compound  symmetry  system  theory  remark  result  expt.
Zr4Co7Ge6  No. 229  uniaxially strained by +1% along [001], zero transverse strain  revPBE  -  theoretical band gap 0.00 eV  -
CoCu  No. 187  -  GGA-PBEsol  -  cell parameter a 2.461 angstrom; lattice parameter c 4.184 angstrom; volumetric mass density 9.269 g cm⁻³; mean NN distance 2.461 angstrom  -
Cs2AuInI6  No. 123  -  MACE-MPA-0 (machine-learned potential)  -  C44 5.99 GPa; isotropic Poisson ratio (VRH) 0.314; aggregate compressional wave velocity VP 2.361 km s⁻¹; polycrystalline transverse sound velocity 1.230 km s⁻¹; Debye characteristic temperature from elastic data 116.2 K  -
GaSb  -  -  GGA-PBEsol  -  mean atomic volume 29.4 Å³/atom  -
InAl2Sb3  No. 156  uniaxially strained by +1% along [0001], zero transverse strain  HSE06@PBE  -  theoretical band gap 1.27 eV  -
Cs2LiInI6  No. 123  -  MACE-MPA-0 (machine-learned potential)  doubtful: it relaxed to a cell whose proportions differ from the given one's by over 8%  Hill-averaged shear modulus GH 5.21 GPa; modulus of elasticity (Hill average) 13.45 GPa; C11 29.89 GPa; C12 7.88 GPa; C13 6.30 GPa; C33 9.96 GPa  -
Cd2SSe  R3m  +1% biaxial strain in the (0001) plane  HSE06@PBE  -  theoretical min. direct gap 1.526 eV  -
FePtNi2  No. 12  -  GGA-PBEsol  -  average DOS within approximately ±0.2 eV of the Fermi level 1.298 states/eV per atom; average band velocity magnitude at EF 2.386 10⁵ m/s; spin polarisation in the vicinity of the Fermi level -71.54 %; maximum spin magnetic moment on a single atom 2.836 μ_B  -
NbRu3O8  No. 65  -3% uniaxial deformation along [100]  MACE-MPA-0 (machine-learned potential)  -  mean atomic volume 11.2 Å³/atom  -
gamma-GaSe  R3m  +2% biaxial strain in the (0001) plane  optB88-vdW  doubtful: the gap is so narrow that the bands may be crossed or inverted  theoretical min. direct gap 0.083 eV  unstrained GaSe (R3m): band gap 2.1 eV (Photoluminescence)
SnGeS4  No. 164  -  LDA  -  heat of formation -0.41 eV atom⁻¹  -
ScZnAlO4  No. 160  -1% isotropic strain within the (0001) plane  rigid-ion Morse (force field)  -  mean atomic volume 10.6 Å³/atom  -
R8 Ge  R-3  -  GGA-PBEsol  -  average DOS within approximately ±0.2 eV of the Fermi level 0.133 states/eV per atom  -
PtGe2Se3  No. 71  -  GGA-PBEsol  -  theoretical band gap 0.00 eV  -
WMo3S6Se2  No. 8  at 2 gigapascals  r2SCAN+rVV10  doubtful  average electron effective mass 0.54 mₑ  -
MoP  P-6m2  +1.2% biaxial strain in the (0001) plane  WC  -  theoretical band gap 0.00 eV  unstrained MoP (P-6m2): band gap 0 eV (a metal, no gap)
In2S2Te  I4/mmm  -  PET-MAD-S 1.6 (machine-learned potential)  -  C11 27.17 GPa; C12 97.76 GPa; C13 54.63 GPa; C33 72.04 GPa; C44 -11.92 GPa  -
gamma-Ag3SI  -  -  GGA-PBEsol  -  theoretical min. direct gap 0.869 eV  Ag3SI (α, Im-3m): optical gap 1.47 eV (298 K, quenched, photoacoustic spectroscopy)
rock-salt PbTe  Fm-3m  -  GGA-PBE  -  theoretical band gap 0.89 eV  band gap 0.31 eV (direct)
Cu2ZnSiSe4  I-4  -  r²SCAN  -  Hill-averaged shear modulus GH 31.83 GPa; modulus of elasticity (Hill average) 83.12 GPa; C11 98.51 GPa; C12 56.00 GPa; C13 58.81 GPa  -
Ru4GeSi3  No. 146  under biaxial strain of +3% in the (0001) plane, other dimensions fixed  r²SCAN  -  E(ε) − E(0) 34.71 meV/atom; average in-plane stress (tensile positive) 13.00 GPa  -
Al4PAsSb2  No. 156  -  GGA-PBE  -  average electron effective mass 0.20 mₑ  -
BiMnO3  No. 161  -  GGA-PBEsol  -  volumetric mass density 8.637 g cm⁻³; mean NN distance 2.048 angstrom; cell parameter a 5.525 angstrom; lattice parameter c 13.61 angstrom; mean bond length between the Mn site and its 6 nearest neighbours 1.998 angstrom  BiMnO3 (perovskite): density 8.43 g/cm³ (from unit-cell volume)
ZnSnO2  No. 99  -  PBE+D3(BJ)  doubtful  average electron effective mass 0.32 mₑ  -